Q: What does PBEsol give for LiFePO4 (Pnma)?
A: The cell parameter a is 10.23 Å, the cell parameter along the b axis is 5.963 Å, the unit-cell edge length c is 4.680 Å, the crystal density is 3.670 g/cm^3 and the avg. NN distance rNN is 1.695 Å.
Experiment gives it a = 10.336, b = 6.006, c = 4.693 Å (293 K, diffraction, on the paper's own axes) and a density of 3.6 g/cm³ (olivine, theoretical density).

Q: What does PBE give for CrN4NbTa2 (P3m1, #156) ((0001) biaxial strain, ε = +1.2%) (remark: doubtful)?
A: The cell parameter a is 3.233 Å, the unit-cell edge length c is 11.15 Å, the crystal density is 9.266 g/cm^3, the avg. NN distance rNN is 1.960 Å, the smallest first-neighbour distance of nitrogen is 1.867 Å and the longest N bond length in the first coordination shell is 2.161 Å.

Task: estimate the PBE result for CoHf2Ni2Si4 (Imm2, #44) (P = 2.5 GPa).
Answer: cell parameter a 3.864 Å, cell parameter along the b axis 6.476 Å, unit-cell edge length c 10.98 Å, crystal density 7.805 g/cm^3, avg. NN distance rNN 2.395 Å and smallest first-neighbour distance of cobalt 2.304 Å

Task: estimate the PBE result for orthorhombic AsCu3S4 ((001) biaxial strain, ε = +1.5%).
Answer: cell parameter a 7.576 Å, cell parameter along the b axis 6.570 Å, unit-cell edge length c 6.127 Å, crystal density 4.288 g/cm^3, avg. NN distance rNN 2.300 Å and smallest first-neighbour distance of arsenic 2.300 Å
In the lab, AsCu3S4 (Pmn21) shows a = 7.426, b = 6.452, c = 6.163 Å (diffraction, on the paper's own axes). In the lab, unstrained AsCu3S4 (enargite, Pmn21) shows a density of 4.37 g/cm³.